Computed values

Calculations on Fe7Co5PtNi (P4mm) (at 5 GPa) with OFR2 yield a calculated E_gap of 0.00 eV.

Calculations on Sn4PbGe3Se2Te6 (Pm) with AK13 yield a calculated E_gap of 0.55 eV.

Calculations on CdZnSe4 (P2_1/c) (+2.25% shear deformation between [001] and [010]) with DFT (LDA) yield a calculated E_gap of 0.55 eV.

Calculations on Hf5TaAlC3 (P3m1) with DFT-HSE06 yield a calculated E_gap of 0.00 eV.

Calculations on Zn2Cd5Se2Te5 (R3m) (+1.6% uniaxial strain parallel to [0001]) with DFT-HSE06 yield a calculated E_gap of 0.98 eV.

With DFT-HSE06, we obtain for Cu2Ga2Sr3O5Se2 (I4/mmm) (+0.5% uniaxial strain parallel to [100]) a calculated E_gap of 1.06 eV.

With TASK, we obtain for ReRb2CsO4 (I-42m) a calculated E_gap of 2.67 eV.

Calculations on Cs2GeCl3Br (I4mm) (in the Cs2SnCl3Br lattice) with DFT-HSE06 yield a calculated E_gap of 2.69 eV.

Calculations on Ag3NiO6 (Cmmm) with DFT-PBEsol yield a calculated E_gap of 0.00 eV.

With rVV10, we obtain for Mn2CoS2O4 (Cm) a calculated E_gap of 0.00 eV.

With DFT-HSE06, we obtain for Zr6C2O (P42/mnm) a calculated E_gap of 0.00 eV.

With M06-SX, we obtain for InScS2 (R3m) (under 1 GPa) a calculated E_gap of 1.02 eV.

Calculations on HfSiC2 (R3m) (+1.5% uniaxial strain parallel to [0001]) with DFT-PBEsol yield a calculated E_gap of 0.65 eV.

With DFT-HSE06, we obtain for HfSrO3 (Cmcm) (-2% uniaxial strain parallel to [100]) a calculated E_gap of 4.91 eV. Experimentally, unstrained HfSrO3 (cubic perovskite, Pm-3m) has a band gap of 6.1 eV.

With RS-DDH, we obtain for TeSe3O (P1) (at 1 GPa) a calculated E_gap of 1.37 eV.

Calculations on RuTa2 (C2/m) with DFT-PBEsol yield a calculated E_gap of 0.00 eV.

With PBEsol0, we obtain for AuScSr2O6 (Fm-3m) (under 3 GPa) a calculated E_gap of 4.02 eV.

Calculations on ScCs3F6 (Fm-3m) (in the Cs3TbF6 lattice) with HSE06+SOC yield a calculated E_gap of 7.95 eV.

Calculations on SnSe (P2_1/m) (-2% uniaxial strain parallel to [100]) with rev-vdW-DF2 yield a calculated E_gap of 0.41 eV. In experiments on unstrained SnSe (B29, Pnma), the band gap is 0.88 eV.

Calculations on H2Hg2O3 (P-3m1) with r²SCAN+D3(BJ) yield a calculated E_gap of 0.00 eV.

With DFT-r2SCAN, we obtain for Ag2Co5Ir (Amm2) (+1% strain along [001], no Poisson relaxation) a calculated E_gap of 0.00 eV.

Calculations on BiInK2I6 (R3) with LC-ωPBE yield a calculated E_gap of 6.93 eV.

With TM, we obtain for In4NAs3 (P3m1) (on the lattice of In4NP3) a calculated E_gap of 0.00 eV.

Calculations on AgCu3In3 (I4mm) with HSE12s (remark: doubtful: it relaxed to a cell whose proportions differ from the given one's by over 8%) yield a calculated E_gap of 0.00 eV.

With GW (G₀W₀@r²SCAN), we obtain for Cd2Zn2Se3Te (C2) (+1% biaxial strain in the (001) plane, other dimensions held) a calculated E_gap of 1.62 eV.

Calculations on InSiO3 (P-31m) with GW (G₀W₀@r²SCAN) yield a calculated E_gap of 4.11 eV.

Calculations on GaIn5P3Sb3 (P3m1) (in the In5GaAs3Sb3 lattice) with HSE12 yield a calculated E_gap of 0.00 eV.

Calculations on Pt7Ag (R-3m) (under 5 GPa) with DFT-PBEsol yield a calculated E_gap of 0.00 eV.

With DFT-HSE06, we obtain for C2As2Te3 (Pnma) a calculated E_gap of 0.53 eV.

With DD-r²SCANH, we obtain for CsPdO6Br (P312) (+1.5% biaxial strain in the (11-20) plane) a calculated E_gap of 3.83 eV.

With r²SCAN+rVV10, we obtain for Al3Cu8CoTi4 (P4/mmm) (under 4 GPa) a calculated E_gap of 0.00 eV.

Calculations on Rh (+2% uniaxial strain parallel to [110]) with DFT-HSE06 yield a calculated E_gap of 0.00 eV. In the lab, unstrained Rh (Fm-3m) shows a band gap of 0 eV (a metal, no gap).